revPBE gives PbCdSe2 [R-3m, #166] an elastic constant C13 of 35.04 GPa, an elastic constant C33 of 73.10 GPa, an elastic constant C44 of 23.65 GPa, a polycrystalline Poisson's ratio ν (Hill average) of 0.308, a longitudinal sound speed in the polycrystalline material of 3.285 km s⁻¹ and a polycrystalline transverse sound velocity of 1.729 km s⁻¹.
LDA predicts that SiSSe [P3m1] has an elastic constant C13 of 11.22 GPa, an elastic constant C33 of 33.19 GPa, an elastic constant C44 of 11.35 GPa and a polycrystalline Poisson's ratio ν (Hill average) of 0.220.
GGA-PBEsol gives ordered Hg0.2Zn0.8S [R3m, #160] an elastic constant C13 of 47.99 GPa, an elastic constant C33 of 137.3 GPa, an elastic constant C44 of 25.93 GPa, a polycrystalline Poisson's ratio ν (Hill average) of 0.326, a longitudinal sound speed in the polycrystalline material of 4.703 km s⁻¹ and a polycrystalline transverse sound velocity of 2.391 km s⁻¹.
GGA-PBE gives Mg2CdZn3O6 [P3m1, #156] an elastic constant C13 of 94.47 GPa, an elastic constant C33 of 280.9 GPa and an elastic constant C44 of 55.24 GPa.
LDA predicts that Al2SbAs [P-4m2] has an elastic constant C13 of 48.34 GPa, an elastic constant C33 of 95.58 GPa, an elastic constant C44 of 45.10 GPa, a polycrystalline Poisson's ratio ν (Hill average) of 0.269, a theoretical Vickers hardness (Hv, empirical model) of 5.305 GPa and a longitudinal sound speed in the polycrystalline material of 5.231 km s⁻¹.
GGA-PBE predicts that ordered Hf0.5Zr0.5N [P4/mmm, #123] has an elastic constant C13 of 114.0 GPa, an elastic constant C33 of 552.4 GPa, an elastic constant C44 of 120.4 GPa, a polycrystalline Poisson's ratio ν (Hill average) of 0.252, a longitudinal sound speed in the polycrystalline material of 6.686 km s⁻¹ and a polycrystalline transverse sound velocity of 3.849 km s⁻¹.
GGA-PBEsol gives TiNbCN [P4/mmm] an elastic constant C13 of 125.7 GPa, an elastic constant C33 of 682.5 GPa, an elastic constant C44 of 169.1 GPa, a polycrystalline Poisson's ratio ν (Hill average) of 0.234, a longitudinal sound speed in the polycrystalline material of 9.189 km s⁻¹ and a polycrystalline transverse sound velocity of 5.418 km s⁻¹. When TiNbCN (alloy, Fm-3m) is measured, the Poisson's ratio is 0.22 (sound velocity).
GGA-PBE gives CuCoAl2 [P4/mmm, #123] an elastic constant C13 of 124.5 GPa, an elastic constant C33 of 165.1 GPa, an elastic constant C44 of 114.6 GPa, a largest atomic spin magnetic moment of 0.528 Bohr magnetons, a Drude ħω_p (rms average over x, y and z) of 5.784 eV and an intraband plasma energy for polarisation parallel to the basal plane of 5.786 eV.
GGA-PBEsol predicts that CaLiBi [P4/nmm, #129] has an elastic constant C13 of 22.46 GPa, an elastic constant C33 of 45.52 GPa, an elastic constant C44 of 26.76 GPa, a polycrystalline Poisson's ratio ν (Hill average) of 0.209, a longitudinal sound speed in the polycrystalline material of 3.510 km s⁻¹ and a polycrystalline transverse sound velocity of 2.129 km s⁻¹.
LDA predicts that TiSiS4 [P-4m2, #115] has an elastic constant C13 of 12.22 GPa, an elastic constant C33 of 41.61 GPa, an elastic constant C44 of 10.19 GPa and a polycrystalline Poisson's ratio ν (Hill average) of 0.285.
GFN1-xTB (tight binding) gives GeSi9 [I-4] an elastic constant C13 of 60.02 GPa, an elastic constant C33 of 126.7 GPa, an elastic constant C44 of 56.02 GPa, a polycrystalline Poisson's ratio ν (Hill average) of 0.267, a theoretical Vickers hardness (Hv, empirical model) of 6.864 GPa and a longitudinal sound speed in the polycrystalline material of 7.667 km s⁻¹.
PBE+D3 gives CsPbClBr2 [P4/mmm] an elastic constant C13 of 9.82 GPa, an elastic constant C33 of 61.57 GPa and an elastic constant C44 of 7.06 GPa.
GGA-PBE gives MgPbSSe [R3m, #160] an elastic constant C13 of 39.47 GPa, an elastic constant C33 of 95.77 GPa, an elastic constant C44 of 35.66 GPa, a polycrystalline Poisson's ratio ν (Hill average) of 0.276, a longitudinal sound speed in the polycrystalline material of 4.020 km s⁻¹ and a polycrystalline transverse sound velocity of 2.236 km s⁻¹.
RPBE predicts that TiMoN2 [P-3m1, #164] has an elastic constant C13 of 156.1 GPa, an elastic constant C33 of 718.9 GPa, an elastic constant C44 of 228.5 GPa, a polycrystalline Poisson's ratio ν (Hill average) of 0.218, a longitudinal sound speed in the polycrystalline material of 8.921 km s⁻¹ and a polycrystalline transverse sound velocity of 5.354 km s⁻¹.
GGA-PBEsol gives ZnGeN2 [R-3m] an elastic constant C13 of 94.11 GPa, an elastic constant C33 of 419.9 GPa, an elastic constant C44 of 55.79 GPa, a polycrystalline Poisson's ratio ν (Hill average) of 0.295, a longitudinal sound speed in the polycrystalline material of 6.970 km s⁻¹ and a polycrystalline transverse sound velocity of 3.761 km s⁻¹.
GGA-PBEsol gives Zr2CB [P4/mmm, #123] an elastic constant C13 of 87.12 GPa, an elastic constant C33 of 426.1 GPa, an elastic constant C44 of 105.2 GPa, a polycrystalline Poisson's ratio ν (Hill average) of 0.239, a longitudinal sound speed in the polycrystalline material of 7.623 km s⁻¹ and a polycrystalline transverse sound velocity of 4.464 km s⁻¹.
r²SCAN gives HfAl [P4/mmm, #123] an elastic constant C13 of 84.86 GPa, an elastic constant C33 of 173.6 GPa, an elastic constant C44 of 108.4 GPa, a polycrystalline Poisson's ratio ν (Hill average) of 0.253, a longitudinal sound speed in the polycrystalline material of 4.811 km s⁻¹ and a polycrystalline transverse sound velocity of 2.765 km s⁻¹.
GGA-PBE predicts that ordered Nb0.5Ta0.5B [P4/mmm, #123] (lattice fixed to that of NbTaC2) has an elastic constant C13 of 123.8 GPa, an elastic constant C33 of 785.0 GPa, an elastic constant C44 of 144.5 GPa, a polycrystalline Poisson's ratio ν (Hill average) of 0.253, a longitudinal sound speed in the polycrystalline material of 7.437 km s⁻¹ and a polycrystalline transverse sound velocity of 4.275 km s⁻¹.
GGA-PBE predicts that LiBeSb [P63/mmc] has an elastic constant C13 of 8.07 GPa, an elastic constant C33 of 34.19 GPa, an elastic constant C44 of 10.72 GPa, a polycrystalline Poisson's ratio ν (Hill average) of 0.230, a longitudinal sound speed in the polycrystalline material of 4.301 km s⁻¹ and a polycrystalline transverse sound velocity of 2.546 km s⁻¹.
GGA-PBEsol gives tetragonal titanium hydride an elastic constant C13 of 126.3 GPa, an elastic constant C33 of 170.9 GPa, an elastic constant C44 of 22.08 GPa, a polycrystalline Poisson's ratio ν (Hill average) of 0.416, a longitudinal sound speed in the polycrystalline material of 6.853 km s⁻¹ and a polycrystalline transverse sound velocity of 2.596 km s⁻¹.
GGA-PBE gives ScInN2 [P4/nmm] an elastic constant C13 of 122.2 GPa, an elastic constant C33 of 281.3 GPa, an elastic constant C44 of 130.2 GPa, a polycrystalline Poisson's ratio ν (Hill average) of 0.238, a longitudinal sound speed in the polycrystalline material of 7.182 km s⁻¹ and a polycrystalline transverse sound velocity of 4.211 km s⁻¹.
GFN1-xTB (tight binding) gives PbSi3C4 [P3m1] an elastic constant C13 of 72.45 GPa, an elastic constant C33 of 390.9 GPa and an elastic constant C44 of 85.14 GPa.
GGA-PBEsol gives β1-NiZn an elastic constant C13 of 155.3 GPa, an elastic constant C33 of 201.3 GPa, an elastic constant C44 of 122.3 GPa, a polycrystalline Poisson's ratio ν (Hill average) of 0.315, a longitudinal sound speed in the polycrystalline material of 5.473 km s⁻¹ and a polycrystalline transverse sound velocity of 2.844 km s⁻¹.
GGA-PBE gives B3PAsSb [P3m1, #156] an elastic constant C13 of 37.53 GPa, an elastic constant C33 of 313.4 GPa, an elastic constant C44 of 101.5 GPa, a polycrystalline Poisson's ratio ν (Hill average) of 0.155, a theoretical Vickers hardness (Hv, empirical model) of 16.87 GPa and a longitudinal sound speed in the polycrystalline material of 7.466 km s⁻¹.